formula, symmetry, system, theory, volume [Å³/atom], experiment
CuBr, #225, -, r2SCAN, 19.3, CuBr (F-43m): volume 23.09 Å³/atom (diffraction)
GaAlSb2, P-4m2, -, PBEsol, 29.0, -
SnSb2Te4, #119, at p = 4 GPa, PBE, 31.4, SnSb2Te4 (R-3m) at ambient pressure: volume 31.94 Å³/atom (diffraction)
ordered Ca0.5Sr0.5O, #123, -, SevenNet-l3i5 (machine-learned potential), 17.7, -
Sn8C7Ge, #156, -, rev-vdW-DF2, 17.6, -
Co10Pd5Ni, #6, -, EAM (force field), 12.4, -
ScBN2, #166, -, SevenNet-0 (machine-learned potential), 8.1, -
gamma-Si3N4, Fd-3m, -, LDA, 8.2, "Si3N4 (P63/m): volume 10.39 Å³/atom (200 K, diffraction)"
elpasolite Na2LiAlH6, -, [110] axis strained uniaxially by +2%, PET-OMAD-S (machine-learned potential), 9.8, -
TiWSi4, #22, -, PBE, 13.9, -
fluorite-type CoSi2, Fm-3m, -1.6% biaxial strain in the (001) plane, r2SCAN, 12.4, unstrained CoSi2 (Fm-3m): volume 12.87 Å³/atom (diffraction)
Cr2Se3, #148, -, LDA, 17.5, volume 19.49 Å³/atom (diffraction)
ordered In0.75Al0.25P, #38, [010] axis strained uniaxially by -2%, PET-MAD-S 1.6 (machine-learned potential), 24.1, -
CdZnTe2, R3m, -, PBEsol, 31.1, -
Ti3Nb2Ru5, P2/m, +0.8% uniaxial strain along [100], r2SCAN, 15.0, -
GeSb2Se2Te2, R-3m, +3% biaxial strain in the (0001) plane, PET-OMat-S (machine-learned potential), 28.1, -